{"formula": "Co2OS", "sg": "#115", "case": "alternating spin-up and spin-down (110) planes", "xc": "GGA-PBE", "magnetic moment [μB/atom]": 0.00}
{"formula": "MnCoPd3Ni3", "sg": "#115", "xc": "GGA-PBE", "magnetic moment [μB/atom]": 1.11}
{"formula": "Ta2Cr3NbC6", "sg": "#47", "xc": "GGA-PBEsol", "magnetic moment [μB/atom]": 0.52}
{"formula": "PtCoCuAl", "sg": "#99", "case": "same cell size and shape as TiCoCuAl", "xc": "r²SCAN", "magnetic moment [μB/atom]": 0.35}
{"formula": "CrNbTe4", "case": "nanosheet", "xc": "GGA-PBEsol", "magnetic moment [μB/atom]": 0.41}
{"formula": "NbMo2ReS8", "sg": "P-6m2", "xc": "PBE+D3(BJ)", "magnetic moment [μB/atom]": 0.03}
{"formula": "yttrium nickelate", "sg": "#161", "case": "same cell size and shape as BiNiO3", "xc": "GGA-PBEsol", "magnetic moment [μB/atom]": 0.13}
{"formula": "RuMoP", "sg": "P-62m", "case": "on the lattice of ZrMoP", "xc": "optB88-vdW", "magnetic moment [μB/atom]": 0.10}
{"formula": "MoReSe4", "sg": "P-6m2", "xc": "GGA-PBE", "magnetic moment [μB/atom]": 0.03}
{"formula": "MgMn5S3Se3", "sg": "#156", "case": "+3% equibiaxial strain in (10-10)", "xc": "GGA-PBE", "magnetic moment [μB/atom]": 2.08}
{"formula": "B2 NiMn", "case": "uniaxial strain ε = -4.5% along [111]", "xc": "LDA", "magnetic moment [μB/atom]": 2.14}
{"formula": "L10 iron palladium", "sg": "#123", "xc": "LAK", "magnetic moment [μB/atom]": 1.74, "experimental value": "FePd (alloy, Fm-3m): saturation moment per atom = 1.685 μB (magnetic induction)"}